| compound | symmetry | functional | result | observed |
|---|---|---|---|---|
| K2Sr2NCl3 | No. 166 | DFT-HSE06 | calculated direct band gap 2.75 eV | - |
| LiMnCrF6 | No. 13 | DFT-PBE | V/N 14.7 Å3/atom | - |
| bismuth selenide iodide | No. 62 | HSEsol | formation energy -0.46 eV atom⁻¹ | formation enthalpy = -102.7 kJ/mol (powder, 298 K, EMF of concentration cells) |
| caesium auride | No. 194 | DFT-PBE | V/N 63.1 Å3/atom | CsAu (Pm-3m): volume = 38.60 Å³/atom (293 K, diffraction) |
| caesium lead triiodide | No. 194 | DFT-HSE06 | calculated Eg 2.38 eV | - |
| MgNiS2 | R-3m | r²SCAN+rVV10 | total magnetic moment per atom 0.00 μB per atom | - |
| BeMnO2 | No. 122 | PBE+U | crystal density 4.06 g/cc | - |
| Cu2BeSiTe4 | I-42m | DFT-HSE06 | calculated direct band gap 1.06 eV | - |
| β-K2SO4-type dirubidium tetrachlorocobaltate | - | r²SCAN+U+rVV10 | V/N 29.3 Å3/atom | volume = 30.68 Å³/atom (diffraction) |
| K3Fe2F7 | I4/mmm | r²SCAN+U | V/N 15.2 Å3/atom | - |
| SbOF | P4/nmm | DFT-PBE | formation energy -1.65 eV atom⁻¹ | - |
| ordered AuI0.75Cl0.25 | No. 35 | DFT-HSE06 | calculated Eg 1.92 eV | - |